Relaxed structures from a DFT study of Sr on Ce's site in CeO2 (Fm-3m)

They can include metastable forms and reference structures, such as a clean host or a free molecule. Learned potentials proposed many of the starting structures, and made any amorphous part.

A periodic cell (Ce38O78Sr, charge -1, atomic moments summing to 0.9 μB), relaxed in r2SCAN:
117
Lattice="-8.1565 5.4377 8.1565 -8.1565 -8.1565 5.4377 8.1565 5.4377 8.1565" pbc="T T T"
Sr 0 0 0
O -1.444 -1.445 1.44
Ce -2.712 -0.002 2.712
O -4.078 -4.078 4.075
O -4.079 -1.361 4.081
O -1.355 -1.358 4.106
O -4.08 1.361 4.077
O -1.355 1.351 4.115
O 1.355 1.351 4.115
Ce -5.444 -5.444 5.436
Ce -2.718 -2.715 5.431
Ce -5.438 0.006 5.44
Ce -0.001 -0.001 5.445
Ce -2.718 2.715 5.44
Ce 2.718 2.716 5.441
O -6.713 3.998 6.712
O -6.803 -4.051 6.795
O -4.077 -4.076 6.798
O -6.792 -1.359 6.798
O -4.08 -1.36 6.797
O -1.365 -1.359 6.798
O -6.804 1.331 6.798
O -4.077 1.357 6.796
O -1.362 1.36 6.818
O 1.362 1.36 6.818
O -4.047 4.081 6.801
O -1.35 4.074 6.797
O 1.348 4.073 6.796
O 4.046 4.081 6.802
O -6.712 -6.716 6.883
Ce -8.157 -5.451 8.151
Ce -5.437 -2.725 8.154
Ce -8.157 -0.008 8.157
Ce -2.719 -0.003 8.162
Ce -5.444 2.725 8.158
Ce 0 2.717 8.165
Ce -2.71 5.438 8.157
Ce 2.71 5.437 8.156
O -9.52 -4.087 9.517
O -6.793 -4.086 9.518
O -4.079 -4.08 9.516
O -9.518 -1.382 9.516
O -6.796 -1.382 9.516
O -4.079 -1.357 9.514
O -1.356 -1.361 9.488
O -9.513 1.321 9.507
O -6.8 1.321 9.508
O -4.078 1.359 9.519
O -1.363 1.361 9.524
O 1.362 1.361 9.524
O -4.043 4.083 9.512
O -1.348 4.078 9.519
O 1.348 4.079 9.52
O 4.042 4.083 9.512
O -6.713 3.992 9.596
Ce -8.157 -2.726 10.873
Ce -2.713 -2.717 10.883
Ce -10.873 -0.004 10.872
Ce -5.44 -0.004 10.872
Ce 0 -0.006 10.89
Ce -8.157 2.725 10.861
Ce -2.717 2.723 10.879
Ce 2.716 2.723 10.879
Ce -5.444 5.436 10.868
Ce 0 5.445 10.877
O -12.199 -1.364 12.239
O -9.505 -1.36 12.231
O -6.809 -1.36 12.231
O -4.114 -1.364 12.239
O -1.444 -1.273 12.155
O -9.519 1.358 12.227
O -6.794 1.358 12.226
O -4.079 1.359 12.232
O -1.357 1.398 12.243
O 1.356 1.398 12.244
O -4.078 4.076 12.236
O -1.361 4.101 12.235
O 1.361 4.101 12.234
O -4.078 6.799 12.235
O -1.364 6.805 12.232
O 1.363 6.806 12.233
O -6.801 4.08 12.263
Ce -8.157 0.002 13.586
Ce -2.713 -0.006 13.592
Ce -5.438 2.722 13.588
Ce 0 2.727 13.593
Ce -2.72 5.444 13.597
Ce 0 8.17 13.6
O -12.203 -1.362 14.948
O -4.11 -1.362 14.949
O -9.519 1.359 14.933
O -6.795 1.359 14.933
O -1.445 9.435 14.868
O -9.505 -1.354 14.955
O -6.808 -1.355 14.954
O -1.444 -1.279 15.039
O -4.079 1.362 14.954
O -1.353 1.388 14.953
O -6.792 4.078 14.953
O -4.077 4.079 14.954
O -1.365 4.078 14.953
O -4.08 6.795 14.952
O -1.354 6.77 14.955
Ce -10.875 0.003 16.31
Ce -5.439 0.004 16.311
Ce -8.156 2.72 16.306
Ce -2.719 2.713 16.31
Ce -5.439 5.434 16.319
Ce -2.713 8.163 16.315
O -9.512 1.368 17.636
O -6.802 1.368 17.635
O -6.802 4.077 17.645
O -4.077 1.358 17.673
O -4.078 4.08 17.67
O -4.079 6.797 17.676
Ce -5.445 2.72 19.039
O -6.713 4.164 20.31

A periodic cell (Ce19O40Sr, charge +2), relaxed in HSE06:
60
Lattice="-2.7188 5.4377 8.1565 8.1565 5.4377 2.7188 -8.1565 5.4377 -2.7188" pbc="T T T"
Sr -8.125 5.433 -2.694
O -6.658 6.88 -1.395
O -4.048 4.111 -1.337
O -4.001 6.826 -1.318
Ce -2.728 2.745 0.029
Ce -5.43 5.437 -0.005
Ce 0.027 5.433 0.027
Ce -2.712 8.107 0.017
O 1.359 4.076 1.312
O -6.782 6.737 1.35
O -4.045 6.793 1.342
O 4.064 4.047 1.378
O -4.091 4.112 1.423
O -1.364 4.1 1.352
O 1.45 6.725 1.363
O 4.111 6.763 1.39
O -3.997 9.54 1.354
O 1.494 9.383 1.477
O -1.289 6.786 1.564
O -1.319 9.528 1.925
Ce 0.009 2.687 2.678
Ce -2.73 5.366 2.704
Ce 2.788 5.384 2.709
Ce 0.306 8.022 2.73
Ce -5.355 8.113 2.692
Ce -2.855 11.111 2.74
O -1.473 9.325 3.353
O -1.288 4.103 4.037
O -4.006 6.85 4.034
O -9.359 9.391 4.035
O 1.457 3.959 4.058
O 1.423 6.669 4.085
O 4.029 6.861 4.113
O -6.685 9.455 4.092
O -4.078 9.645 4.128
O -4.124 12.351 4.145
O 6.706 6.909 4.179
O 1.325 9.457 4.184
O -1.375 12.177 4.177
O -1.226 6.945 4.751
Ce 0.197 5.197 5.458
Ce 2.695 8.199 5.517
Ce -2.967 8.287 5.472
Ce -5.448 10.929 5.5
Ce 0.077 10.945 5.519
Ce -2.669 13.616 5.532
O -1.382 6.732 6.177
O -1.361 9.497 6.635
O -4.149 6.934 6.742
O -4.108 9.588 6.846
O 1.422 12.204 6.789
O 1.315 6.774 6.86
O 1.398 9.524 6.875
O 4.13 9.573 6.861
O -4.017 12.234 6.895
O -1.297 12.198 6.863
Ce 0.064 8.206 8.204
Ce 2.776 10.876 8.217
Ce 0.07 13.567 8.182
O 4.001 9.431 9.6

A periodic cell (Ce19O40Sr), relaxed in HSE06 with forces of up to 0.22 eV/Å left:
60
Lattice="-2.7188 5.4377 8.1565 8.1565 5.4377 2.7188 -8.1565 5.4377 -2.7188" pbc="T T T"
O -6.658 6.911 -1.428
O -3.983 6.843 -1.319
Ce -2.706 2.723 0.025
Ce -5.407 5.438 -0.011
Ce 0.043 5.452 0.081
Ce -2.649 8.19 0.068
O -1.346 4.076 1.338
O -6.783 6.731 1.331
O -4.069 4.064 1.376
O 1.385 4.144 1.425
O 4.087 4.107 1.408
O -4.048 6.768 1.359
O 1.377 6.827 1.375
O 4.068 6.8 1.397
O -1.371 9.443 1.439
O -4.036 9.513 1.382
O 1.458 9.469 1.496
O -1.316 6.766 1.645
Ce 0.01 2.676 2.691
Ce -2.736 5.356 2.716
Ce -5.367 8.084 2.706
Ce 0.096 8.236 2.728
Ce -2.668 10.893 2.726
Ce 2.758 5.459 2.751
O -1.293 4.06 4.036
O -4.033 6.827 4.046
O -9.347 9.374 4.038
O 1.446 3.973 4.095
O 1.391 6.734 4.095
O 4.079 6.795 4.126
O -6.681 9.457 4.104
O -1.346 9.536 4.119
O -4.071 9.587 4.079
O -1.337 12.229 4.144
O 6.753 6.861 4.189
O 1.379 9.479 4.166
O -4.09 12.282 4.158
O -1.345 6.772 4.535
Ce 0.215 5.199 5.44
Ce 2.726 8.135 5.478
Ce -2.889 8.364 5.452
Ce -5.44 10.945 5.497
Ce 0.013 10.858 5.477
Ce -2.678 13.592 5.486
O -1.454 6.662 5.987
O -4.164 6.966 6.752
O 4.121 9.536 6.768
O -6.763 9.551 6.803
O -4.09 9.638 6.813
O -1.314 12.142 6.839
O 1.405 12.203 6.799
O 1.302 6.754 6.858
O -1.367 9.415 6.884
O 1.407 9.502 6.862
O -4 12.277 6.951
Sr -2.704 5.425 8.126
Ce 2.776 10.898 8.182
Ce 0.035 13.57 8.191
Ce 0.102 8.25 8.273
O 4.027 9.47 9.414

A periodic cell (Ce19O40Sr, charge -1, net moment 1 μB), relaxed in HSE06 with forces of up to 0.10 eV/Å left:
60
Lattice="-2.7188 5.4377 8.1565 8.1565 5.4377 2.7188 -8.1565 5.4377 -2.7188" pbc="T T T"
O -6.708 6.883 -1.265
Ce -2.758 8.101 -0.094
Ce -2.718 2.716 -0.012
Ce -5.462 5.427 0.001
O -4.083 4.068 1.349
O -1.363 4.114 1.335
O -4.106 6.782 1.312
O 1.335 4.092 1.351
O 4.031 4.059 1.371
O -6.815 6.779 1.404
O -1.38 6.845 1.351
O 1.35 6.761 1.389
O 4.045 6.774 1.385
O -4.034 9.499 1.374
O -1.421 9.469 1.417
O 1.401 9.425 1.455
Ce 0.007 2.715 2.714
Ce -2.713 5.444 2.699
Ce 2.723 5.417 2.716
Ce -5.424 8.151 2.715
Ce 0.067 8.103 2.767
Ce -2.758 10.975 2.768
O -1.354 4.082 4.04
O -4.064 6.813 4.019
O -9.424 9.448 3.997
O 1.384 4.064 4.077
O -1.349 6.775 4.051
O 1.357 6.785 4.09
O 4.037 6.79 4.098
O -6.76 9.512 4.077
O -4.074 9.544 4.083
O -1.362 9.513 4.057
O 1.358 9.502 4.13
O -1.362 12.239 4.141
O -4.063 12.274 4.084
O 6.704 6.863 4.181
Ce 0.001 5.43 5.449
Ce -2.713 8.162 5.425
Ce -5.431 10.855 5.433
Ce 2.719 8.174 5.457
Ce -0.002 10.878 5.459
Ce -2.699 13.626 5.462
O -4.17 6.887 6.691
O -1.273 6.889 6.709
O 1.398 6.786 6.795
O -6.78 9.504 6.783
O -4.065 9.531 6.796
O -1.359 9.544 6.79
O 1.364 9.516 6.82
O 4.088 9.545 6.777
O -6.767 12.209 6.766
O -4.071 12.209 6.791
O -1.357 12.228 6.838
O 1.367 12.236 6.823
Sr -2.688 5.492 8.117
Ce -0.018 8.15 8.146
Ce -2.72 10.875 8.155
Ce 2.727 10.886 8.166
Ce -0.006 13.593 8.164
O 3.986 9.433 9.456

A periodic cell (Ce19O40Sr, charge -2), relaxed in HSE06:
60
Lattice="-2.7188 5.4377 8.1565 8.1565 5.4377 2.7188 -8.1565 5.4377 -2.7188" pbc="T T T"
O -6.702 6.884 -1.262
Sr 0.001 0.001 0.001
Ce -2.715 2.713 -0.008
Ce -5.442 5.438 -0.005
Ce 0.001 5.438 0.001
Ce -2.715 8.164 -0.008
O -4.084 4.074 1.341
O -1.365 4.096 1.337
O -4.084 6.803 1.342
O -1.365 6.781 1.336
O 1.337 4.096 1.366
O 4.04 4.086 1.377
O -6.799 6.791 1.401
O 1.337 6.781 1.367
O 4.039 6.791 1.376
O -4.119 9.523 1.357
O -1.455 9.431 1.455
O 1.454 9.431 1.457
Ce -0.008 2.713 2.716
Ce -2.718 5.439 2.697
Ce 2.697 5.438 2.719
Ce -5.436 8.157 2.72
Ce -0.008 8.164 2.716
Ce -2.712 10.876 2.714
O -1.375 4.086 4.039
O -4.074 6.791 4.037
O -1.374 6.791 4.04
O -9.419 9.431 3.985
O 1.342 4.074 4.086
O 1.342 6.803 4.085
O 4.038 6.791 4.076
O -6.754 9.524 4.082
O -4.059 9.512 4.073
O -1.342 9.524 4.118
O 1.357 9.524 4.121
O -4.059 12.241 4.072
O -1.342 12.228 4.119
O 6.702 6.884 4.173
Ce -0.005 5.438 5.444
Ce -2.708 8.151 5.442
Ce 2.72 8.157 5.438
Ce -5.414 10.876 5.439
Ce -2.709 13.602 5.442
Ce 0 10.876 5.461
O -4.172 6.884 6.702
O -1.262 6.884 6.703
O 1.402 6.791 6.801
O -6.757 9.524 6.781
O -4.054 9.533 6.791
O -1.352 9.533 6.822
O 1.367 9.512 6.816
O 4.082 9.524 6.756
O -6.757 12.228 6.781
O -4.054 12.219 6.791
O -1.352 12.219 6.822
O 1.367 12.241 6.816
Ce -0.002 8.151 8.166
Ce 2.726 10.877 8.163
Ce -0.002 13.602 8.166
O 3.985 9.431 9.42

A periodic cell (Ce19O40Sr, charge -1, net moment 1 μB), relaxed in HSE06 with forces of up to 0.15 eV/Å left:
60
Lattice="-2.7188 5.4377 8.1565 8.1565 5.4377 2.7188 -8.1565 5.4377 -2.7188" pbc="T T T"
O -6.753 6.828 -1.06
Ce -2.707 2.684 -0.029
Ce -5.359 5.325 0.001
Ce 0.002 5.442 0.006
Ce -2.711 8.157 -0.007
Sr -0.01 10.857 0.026
O -6.774 6.823 1.18
O -4.071 4.031 1.344
O -1.383 4.122 1.339
O 1.325 4.068 1.348
O 4.037 4.074 1.374
O -4.068 6.778 1.351
O -1.357 6.8 1.362
O 1.336 6.759 1.367
O 1.479 9.4 1.441
O -4.13 9.503 1.354
O -1.461 9.446 1.461
Ce -0.11 2.804 2.728
Ce 2.68 5.437 2.704
Ce -2.735 5.469 2.716
Ce -5.407 8.194 2.706
Ce -0.004 8.158 2.719
Ce -2.711 10.885 2.709
O -1.409 4.116 4.047
O -4.08 6.812 4.046
O 4.028 6.758 4.045
O -9.42 9.442 3.989
O 1.318 4.099 4.104
O -1.377 6.809 4.096
O 1.334 6.817 4.079
O -6.743 9.526 4.09
O -4.05 9.519 4.06
O -1.345 9.531 4.116
O 1.37 9.537 4.134
O -4.052 12.247 4.066
O -1.335 12.253 4.134
O 6.688 6.905 4.16
Ce 2.721 8.142 5.437
Ce -0.041 10.846 5.448
Ce -5.406 10.88 5.431
Ce 0.001 5.449 5.469
Ce -2.714 8.144 5.465
Ce -2.725 13.609 5.454
O -4.159 6.86 6.71
O 1.359 12.235 6.661
O 1.41 6.793 6.788
O -1.248 6.894 6.822
O -6.728 9.499 6.78
O -4.037 9.52 6.783
O -1.341 9.548 6.799
O 1.353 9.502 6.832
O 4.059 9.539 6.76
O -6.772 12.211 6.77
O -4.064 12.212 6.802
O -1.364 12.222 6.827
Ce 2.733 10.876 8.146
Ce -0.006 13.586 8.131
Ce 0.035 8.186 8.154
O 3.99 9.43 9.429
O 1.318 12.215 9.459

A periodic cell (Ce19O40Sr, charge +1, net moment 1 μB), relaxed in HSE06 with forces of up to 0.15 eV/Å left:
60
Lattice="-2.7188 5.4377 8.1565 8.1565 5.4377 2.7188 -8.1565 5.4377 -2.7188" pbc="T T T"
O -6.67 6.924 -1.417
O -3.99 6.861 -1.324
Ce -2.725 2.711 0.012
Ce -5.424 5.439 -0.025
Ce 0.049 5.468 0.084
Ce -2.646 8.201 0.061
O -1.349 4.059 1.319
O -6.789 6.718 1.328
O -4.05 6.745 1.335
O -4.077 4.045 1.35
O 4.095 4.121 1.41
O 1.383 4.157 1.43
O 1.395 6.836 1.36
O 4.084 6.803 1.389
O -1.369 9.444 1.429
O -4.025 9.496 1.384
O 1.454 9.467 1.47
O -1.308 6.756 1.665
Ce -2.76 5.309 2.642
Ce 0.004 2.666 2.682
Ce 2.759 5.46 2.749
Ce -5.336 8.05 2.691
Ce 0.113 8.252 2.677
Ce -2.683 10.894 2.719
O -1.282 4.118 4.025
O -3.935 6.836 4.026
O -9.34 9.389 4.016
O 1.471 3.943 4.094
O 1.318 6.712 4.086
O 4.039 6.782 4.124
O -6.663 9.419 4.105
O -1.356 9.494 4.117
O 1.379 9.472 4.146
O -4.087 9.611 4.082
O -1.348 12.232 4.132
O 6.722 6.859 4.183
O -4.109 12.291 4.164
O -1.331 6.786 4.827
Ce 0.274 5.114 5.457
Ce 2.698 8.127 5.477
Ce -2.948 8.442 5.472
Ce 0.019 10.853 5.463
Ce -5.461 10.974 5.502
Ce -2.685 13.595 5.476
O -1.389 6.722 6.135
O -4.137 6.98 6.726
O 4.108 9.53 6.743
O -6.781 9.56 6.791
O -4.12 9.667 6.819
O -1.291 12.145 6.829
O 1.453 12.18 6.788
O 1.277 6.739 6.851
O -1.386 9.417 6.885
O 1.391 9.488 6.857
O -3.992 12.296 6.957
Ce 2.795 10.889 8.164
Ce 0.054 13.558 8.179
Sr -2.718 16.3 8.152
Ce 0.1 8.272 8.301
O 4.035 9.481 9.396

A periodic cell (Ce19O40Sr, charge +2), relaxed in DD-RSH-CAM:
60
Lattice="-2.7188 5.4377 8.1565 8.1565 5.4377 2.7188 -8.1565 5.4377 -2.7188" pbc="T T T"
Sr -8.125 5.433 -2.694
O -6.658 6.876 -1.383
O -4.039 4.106 -1.338
O -4.002 6.82 -1.318
Ce -2.732 2.735 0.033
Ce 0.027 5.437 0.031
Ce -5.436 5.457 -0.011
Ce -2.714 8.102 0.013
O -1.379 4.085 1.347
O 1.347 4.076 1.334
O -4.048 6.786 1.347
O 4.057 4.044 1.378
O -4.111 4.103 1.417
O 1.45 6.733 1.359
O -6.769 6.766 1.355
O 4.105 6.761 1.389
O -4.017 9.534 1.364
O -1.282 6.758 1.539
O 1.497 9.391 1.476
O -1.35 9.478 1.751
Ce 0.013 2.695 2.678
Ce -2.754 5.339 2.67
Ce 2.779 5.389 2.716
Ce 0.315 8.044 2.707
Ce -5.338 8.125 2.689
Ce -2.841 11.098 2.734
O -1.588 9.195 3.145
O -1.287 4.127 4.032
O -3.977 6.827 4.046
O -9.364 9.406 4.019
O 1.448 3.982 4.078
O 1.414 6.692 4.07
O 4.034 6.846 4.108
O -6.685 9.468 4.097
O -4.109 12.328 4.123
O 6.712 6.9 4.199
O 1.28 9.476 4.178
O -4.064 9.622 4.152
O -1.37 12.139 4.184
O -1.15 7.048 4.92
Ce 0.187 5.205 5.466
Ce 2.681 8.185 5.521
Ce -2.984 8.267 5.512
Ce -5.438 10.924 5.495
Ce -2.67 13.611 5.53
Ce 0.098 10.974 5.555
O -1.324 6.8 6.333
O -1.365 9.528 6.663
O -4.149 6.927 6.752
O 4.123 9.544 6.849
O 1.435 12.217 6.796
O 1.345 6.783 6.854
O 1.407 9.531 6.873
O -4.109 9.586 6.862
O -4.01 12.239 6.874
O -1.29 12.22 6.872
Ce 0.065 8.211 8.204
Ce 2.782 10.858 8.22
Ce 0.071 13.579 8.184
O 4.001 9.438 9.574

A periodic cell (Ce19O40Sr), relaxed in DD-RSH-CAM with forces of up to 0.13 eV/Å left:
60
Lattice="-2.7188 5.4377 8.1565 8.1565 5.4377 2.7188 -8.1565 5.4377 -2.7188" pbc="T T T"
O -6.649 6.913 -1.406
O -4.052 4.098 -1.348
O -3.98 6.82 -1.315
Ce -2.707 2.719 0.024
Ce -5.411 5.444 -0.006
Ce 0.046 5.451 0.079
Ce -2.643 8.188 0.069
O -1.347 4.074 1.33
O -6.784 6.734 1.341
O -4.068 4.086 1.384
O 1.384 4.147 1.436
O 4.09 4.087 1.408
O -4.047 6.785 1.36
O 1.381 6.829 1.368
O 4.073 6.779 1.398
O -1.378 9.441 1.449
O -4.04 9.526 1.376
O 1.456 9.458 1.505
O -1.314 6.764 1.63
Ce 0.006 2.674 2.696
Ce -2.739 5.35 2.708
Ce -5.369 8.091 2.709
Ce 0.101 8.237 2.722
Ce -2.67 10.895 2.723
Ce 2.76 5.464 2.754
O -1.296 4.062 4.031
O -4.038 6.813 4.046
O -9.345 9.36 4.031
O 1.441 3.981 4.104
O 1.399 6.734 4.094
O 4.081 6.813 4.126
O -6.681 9.48 4.109
O -1.339 9.544 4.12
O -4.064 9.569 4.072
O -1.34 12.228 4.142
O 6.749 6.869 4.194
O 1.382 9.478 4.163
O -4.099 12.27 4.162
O -1.348 6.768 4.5
Ce 0.209 5.205 5.443
Ce 2.722 8.145 5.484
Ce -2.881 8.361 5.45
Ce -5.442 10.938 5.496
Ce 0.016 10.862 5.473
Ce -2.681 13.589 5.489
O -1.469 6.648 5.941
O -4.169 6.972 6.748
O 4.124 9.523 6.777
O -4.085 9.636 6.803
O -1.312 12.132 6.836
O 1.402 12.222 6.802
O 1.292 6.774 6.86
O -1.364 9.4 6.895
O 1.409 9.521 6.86
O -3.997 12.279 6.95
Sr -2.704 5.426 8.133
Ce 2.788 10.897 8.178
Ce 0.038 13.564 8.187
Ce 0.11 8.259 8.293
O 4.022 9.467 9.421

A periodic cell (Ce19O40Sr, charge -1, net moment 1 μB), relaxed in DD-RSH-CAM with forces of up to 0.11 eV/Å left:
60
Lattice="-2.7188 5.4377 8.1565 8.1565 5.4377 2.7188 -8.1565 5.4377 -2.7188" pbc="T T T"
O -4.108 4.076 -1.356
O -6.69 6.874 -1.261
Ce -2.733 2.728 -0.004
Ce 0.003 5.437 0.008
Ce -5.381 5.549 0.044
Ce -2.688 8.194 -0.016
O -4.075 6.827 1.344
O -4.069 4.109 1.362
O -1.356 4.094 1.352
O 1.337 4.111 1.366
O 4.042 4.084 1.357
O -6.776 6.79 1.404
O -1.37 6.77 1.356
O 1.348 6.836 1.379
O 4.05 6.775 1.351
O -4.095 9.544 1.353
O 1.413 9.465 1.419
O -1.419 9.428 1.46
Ce -0.01 2.715 2.714
Ce -2.721 5.411 2.72
Ce 2.697 5.444 2.712
Ce -5.414 8.178 2.718
Ce -2.71 10.891 2.709
Ce -0.104 8.093 2.768
O -4.079 6.787 4.039
O -9.415 9.415 4.036
O 1.378 9.496 4.026
O -1.371 4.071 4.065
O 1.353 4.067 4.083
O -1.389 6.775 4.053
O 1.309 6.779 4.108
O 4.016 6.816 4.064
O -6.738 9.504 4.08
O -4.057 9.515 4.079
O -1.35 9.498 4.129
O -4.054 12.234 4.074
O -1.329 12.21 4.108
O 6.685 6.891 4.17
Ce 2.712 8.148 5.427
Ce -5.414 10.884 5.446
Ce -0.002 10.851 5.43
Ce -2.708 13.59 5.446
Ce 0.001 5.424 5.469
Ce -2.733 8.152 5.464
O -4.175 6.894 6.704
O -1.262 6.883 6.704
O 1.401 6.779 6.819
O -4.087 9.547 6.802
O -1.369 9.526 6.826
O 1.355 9.503 6.769
O 4.078 9.51 6.764
O -6.732 12.239 6.804
O -4.033 12.232 6.802
O -1.325 12.193 6.804
O 1.37 12.23 6.802
Sr -2.764 5.498 8.121
Ce 0.057 13.534 8.078
Ce -0.008 8.153 8.154
Ce 2.73 10.866 8.156
O 3.992 9.443 9.42

A periodic cell (Ce19O40Sr, charge -2), relaxed in DD-RSH-CAM:
60
Lattice="-2.7188 5.4377 8.1565 8.1565 5.4377 2.7188 -8.1565 5.4377 -2.7188" pbc="T T T"
O -6.699 6.886 -1.26
Sr 0.001 0.001 0.001
Ce -2.714 2.713 -0.008
Ce -5.441 5.438 -0.006
Ce 0.001 5.438 0.001
Ce -2.714 8.164 -0.008
O -4.083 4.073 1.343
O -1.364 4.096 1.337
O -4.083 6.803 1.343
O -1.364 6.781 1.336
O 1.337 4.096 1.365
O 4.04 4.087 1.378
O -6.798 6.791 1.401
O 1.336 6.781 1.366
O 4.04 6.79 1.378
O -4.118 9.524 1.358
O -1.457 9.429 1.457
O 1.457 9.428 1.459
Ce -0.007 2.712 2.715
Ce -2.718 5.439 2.696
Ce 2.697 5.438 2.72
Ce -5.436 8.157 2.72
Ce -0.008 8.164 2.715
Ce -2.711 10.876 2.715
O -1.376 4.087 4.039
O -4.074 6.791 4.038
O -1.376 6.79 4.04
O -9.417 9.428 3.982
O 1.343 4.073 4.085
O 1.344 6.803 4.085
O 4.039 6.791 4.077
O -6.755 9.524 4.081
O -4.06 9.511 4.074
O -1.341 9.525 4.118
O 1.358 9.524 4.12
O -4.06 12.241 4.073
O -1.341 12.227 4.119
O 6.7 6.887 4.176
Ce -0.006 5.439 5.443
Ce -2.709 8.15 5.442
Ce 2.719 8.157 5.438
Ce -5.414 10.876 5.439
Ce -2.71 13.602 5.443
Ce 0.001 10.876 5.461
O -4.175 6.887 6.699
O -1.26 6.886 6.7
O 1.401 6.791 6.801
O -6.757 9.525 6.78
O -4.053 9.534 6.792
O -1.353 9.534 6.822
O 1.367 9.511 6.815
O 4.081 9.524 6.757
O -6.757 12.228 6.78
O -4.053 12.219 6.792
O -1.353 12.219 6.822
O 1.366 12.241 6.815
Ce -0.003 8.15 8.166
Ce 2.724 10.877 8.164
Ce -0.003 13.602 8.166
O 3.982 9.428 9.418

A periodic cell (Ce19O40Sr, charge -1, net moment 1 μB), relaxed in DD-RSH-CAM with forces of up to 0.10 eV/Å left:
60
Lattice="-2.7188 5.4377 8.1565 8.1565 5.4377 2.7188 -8.1565 5.4377 -2.7188" pbc="T T T"
O -4.087 6.795 -1.361
O -6.751 6.838 -1.283
Ce -2.692 2.683 -0.021
Ce -5.371 5.324 0.037
Ce 0.002 5.438 0.007
Ce -2.729 8.15 -0.004
O -4.079 4.043 1.342
O -6.771 6.828 1.252
O -4.14 9.498 1.346
O 1.34 4.048 1.371
O -1.377 4.111 1.353
O 4.047 4.099 1.357
O -4.063 6.77 1.359
O -1.353 6.787 1.357
O 1.336 6.762 1.366
O -1.471 9.428 1.454
O 1.47 9.426 1.454
Ce 2.691 5.433 2.711
Ce -2.727 5.468 2.717
Ce -5.439 8.165 2.695
Ce -0.011 8.161 2.719
Ce -2.713 10.864 2.711
Ce -0.115 2.788 2.76
O -1.396 4.101 4.048
O -4.08 6.805 4.044
O -9.423 9.435 3.984
O 1.308 4.104 4.109
O -1.374 6.803 4.084
O 1.346 6.814 4.08
O 4.05 6.767 4.064
O -6.752 9.529 4.097
O -4.056 9.515 4.071
O -1.336 9.534 4.109
O 1.376 9.53 4.126
O -4.056 12.237 4.075
O -1.345 12.249 4.131
O 6.716 6.892 4.174
Ce 2.733 8.134 5.439
Ce -5.413 10.871 5.44
Ce -0.012 10.888 5.428
Ce 0.002 5.449 5.474
Ce -2.713 8.156 5.456
Ce -2.732 13.599 5.461
O -4.165 6.868 6.705
O 1.354 12.242 6.739
O 1.414 6.805 6.796
O -1.259 6.897 6.789
O -6.731 9.511 6.797
O -4.033 9.521 6.796
O 1.371 9.522 6.807
O 4.073 9.529 6.757
O -1.326 9.56 6.799
O -4.08 12.204 6.804
O -1.368 12.227 6.827
Ce 0.06 8.219 8.097
Ce -0.009 13.599 8.146
Sr -2.769 16.255 8.132
Ce 2.735 10.885 8.156
O 3.983 9.419 9.423
O 1.318 12.23 9.498

A periodic cell (Ce19O40Sr, charge +1, net moment 1 μB), relaxed in DD-RSH-CAM:
60
Lattice="-2.7188 5.4377 8.1565 8.1565 5.4377 2.7188 -8.1565 5.4377 -2.7188" pbc="T T T"
O -6.671 6.919 -1.403
O -3.989 6.847 -1.329
Ce -2.725 2.701 0.01
Ce -5.423 5.447 -0.027
Sr -0.006 10.856 0
Ce 0.052 5.464 0.082
Ce -2.641 8.202 0.061
O -1.35 4.058 1.311
O -6.79 6.72 1.339
O -4.05 6.759 1.334
O -4.071 4.06 1.354
O 4.095 4.104 1.408
O 1.387 4.156 1.438
O 1.396 6.834 1.352
O 4.082 6.786 1.394
O -1.376 9.447 1.435
O -4.028 9.51 1.38
O 1.453 9.465 1.466
O -1.304 6.757 1.659
Ce -2.766 5.301 2.63
Ce -0.001 2.666 2.682
Ce -5.335 8.052 2.692
Ce 0.127 8.264 2.664
Ce -2.678 10.896 2.717
Ce 2.758 5.468 2.754
O -1.284 4.125 4.016
O -3.938 6.825 4.026
O -9.34 9.378 4.01
O 1.468 3.947 4.102
O 1.32 6.714 4.08
O 4.042 6.796 4.127
O -6.661 9.438 4.109
O -1.348 9.499 4.121
O 1.389 9.475 4.141
O -4.08 9.598 4.078
O -1.345 12.236 4.128
O 6.723 6.862 4.182
O -4.111 12.281 4.166
O -1.33 6.787 4.842
Ce 0.273 5.111 5.454
Ce 2.693 8.131 5.482
Ce -2.95 8.444 5.472
Ce 0.021 10.857 5.459
Ce -5.463 10.972 5.5
Ce -2.689 13.592 5.48
O -1.397 6.715 6.135
O -4.144 6.978 6.722
O 1.276 6.752 6.845
O -6.785 9.545 6.795
O 4.104 9.52 6.751
O -4.122 9.663 6.812
O -1.293 12.136 6.825
O 1.452 12.197 6.792
O -1.392 9.406 6.894
O 1.39 9.504 6.852
O -3.989 12.295 6.955
Ce 2.802 10.889 8.161
Ce 0.055 13.552 8.175
Ce 0.105 8.282 8.313
O 4.031 9.477 9.404
